Crystal & Space group & Case & Theory & Cell volume per atom [Å³ per atom] & expt. \\
\hline
anatase HfO2 & I41/amd & at 3 GPa & r2SCAN-L & 13.7 & HfO2 (P21/c) at ambient pressure: volume = 11.53 Å³/atom (diffraction) \\
Ca4SnPbTe6 & C2/m & - & DFT (PBEsol) & 31.8 & - \\